Calculated properties

1. Li6PO5Cl (space group #216): HSE06 calculated widest gap near the Fermi level 7.287 eV, calculated gap between filled and empty levels 7.287 eV
2. ErAgW2O8 (space group C2/m): HSE06 (remark: doubtful) calculated widest gap near the Fermi level 4.415 eV
3. Cs2SeF2Cl4 (space group #139), chlorine-site oxygen (OCl), 1-in-16 replacement: HSE06 calculated widest gap near the Fermi level 2.383 eV, calculated gap between filled and empty levels 1.131 eV, net spin moment of the cell 1 μB, largest spin moment on one atom 0.295 μB
4. RhNaSe2 (space group #166): AM05 calculated widest gap near the Fermi level 0.503 eV, calculated gap between filled and empty levels 0.503 eV
5. In2Al4As3Sb3 (space group P3m1), Bi substituting for Sb (site 3 of 3), 1 in 12: r2SCAN0 calculated widest gap near the Fermi level 1.091 eV, calculated gap between filled and empty levels 1.091 eV
6. TlYNa2Br6 (space group #146), thallium-site indium (InTl), 1-in-4 replacement: r2SCAN+rVV10 calculated widest gap near the Fermi level 3.591 eV, calculated gap between filled and empty levels 3.591 eV
7. MnBa2As2O8 (space group #2): TASK calculated widest gap near the Fermi level 3.535 eV, calculated gap between filled and empty levels 3.535 eV
8. delafossite CuYO2 (space group #166): DD-RSH-CAM calculated widest gap near the Fermi level 4.969 eV, calculated gap between filled and empty levels 4.969 eV; vs measured: CuYO2 (phase not stated): optical gap 3.5 eV
9. LiTiNO (space group Pmmn), neutral Li-on-Ti antisite, 32-atom cell: DD-r2SCANH (remark: doubtful: a missing or small moment may come from starting with too little spin, or none) calculated widest gap near the Fermi level 1.961 eV, net spin moment of the cell 0.000 μB, largest spin moment on one atom 0.000 μB
10. Pb7S5SeTe (space group Cm), neutral S vacancy (site 2 of 5), 42-atom cell: HISS calculated widest gap near the Fermi level 0.509 eV, calculated gap between filled and empty levels 0.481 eV
11. Sn2SrCs2S4 (space group #12), tin-site indium (InSn), 1-in-6 replacement: HSE06 calculated widest gap near the Fermi level 0.879 eV, calculated gap between filled and empty levels 0.000 eV
12. Ga6P5Sb (space group #8), gallium-site lead (PbGa) (site 1 of 4), 1-in-18 replacement: TM calculated widest gap near the Fermi level 0.502 eV, calculated gap between filled and empty levels 0.000 eV
13. In4AlN5 (space group Cm), neutral In vacancy (site 2 of 4), 30-atom cell: HSE06 calculated widest gap near the Fermi level 0.553 eV, calculated gap between filled and empty levels 0.350 eV, net spin moment of the cell 3 μB, largest spin moment on one atom 0.717 μB
14. NbFeSr2O6 (space group #14): PBEsol0 (remark: not the ground state) calculated widest gap near the Fermi level 3.441 eV, calculated gap between filled and empty levels 3.441 eV, largest spin moment on one atom 4.188 μB; vs measured: NbFeSr2O6 (cubic double perovskite, Fm-3m): band gap 2.06 eV
15. CuScCaSe3 (space group #63), copper-site cadmium (CdCu), 1-in-6 replacement: HSE06 calculated widest gap near the Fermi level 1.537 eV, calculated gap between filled and empty levels 0.000 eV
16. AlGa2InAs4 (space group #25), neutral gallium vacancy (VGa) (site 1 of 2), 32-atom simulation cell: HSE06 (remark: doubtful: a missing or small moment may come from starting with too little spin, or none) calculated widest gap near the Fermi level 0.949 eV, calculated gap between filled and empty levels 0.000 eV, net spin moment of the cell 0.000 μB, largest spin moment on one atom 0.000 μB
17. SnSrS3 (space group #63), sulfur-site arsenic (AsS) (5-fold site), 1-in-18 replacement: CAM-B3LYP calculated widest gap near the Fermi level 3.406 eV, calculated gap between filled and empty levels 3.406 eV, net spin moment of the cell 1 μB, largest spin moment on one atom 0.547 μB
18. Zn2CdMgO4 (space group #25), neutral oxygen vacancy (VO) (next to 2 Mg and 2 Zn), 32-atom simulation cell: r2SCAN calculated widest gap near the Fermi level 1.606 eV, calculated gap between filled and empty levels 1.606 eV
19. low-temperature monoclinic BiPO4, phosphorus-site silicon (SiP), 25% Si-doped: r2SCAN (remark: doubtful: the cells may be in different spin or electronic states, so their differences needn't come from the stated change) calculated widest gap near the Fermi level 4.350 eV; vs measured: undoped BiPO4 (P21/c): band gap 3.92 eV (powder, diffuse reflectance)
20. SrAsH (space group #11), arsenic-site selenium (SeAs), 1-in-16 replacement: HSE06 calculated widest gap near the Fermi level 1.193 eV, calculated gap between filled and empty levels 0.000 eV
21. Ga8TeSe5S2 (space group Pm): HISS calculated widest gap near the Fermi level 2.132 eV, calculated gap between filled and empty levels 2.132 eV
22. Ga5In3P2As6 (space group #8): r2SCANh calculated widest gap near the Fermi level 0.822 eV, calculated gap between filled and empty levels 0.822 eV
23. cubic Y2O3 (space group Ia-3), Gd substituting for Y (site 2 of 2), 1 in 16: HSEsol calculated widest gap near the Fermi level 5.566 eV, calculated gap between filled and empty levels 5.566 eV, net spin moment of the cell 7 μB, largest spin moment on one atom 6.919 μB; vs measured: undoped Y2O3 (Ia-3): band gap 5.7 eV
24. TiHf3S5Se3, neutral selenium vacancy (VSe) (site 3 of 3) in a sheet, 36-atom simulation cell: HISS (remark: doubtful: a hybrid seldom loses a moment, so this one has probably kept a false state from its start) calculated widest gap near the Fermi level 1.316 eV, calculated gap between filled and empty levels 1.316 eV, net spin moment of the cell 0.000 μB, largest spin moment on one atom 0.820 μB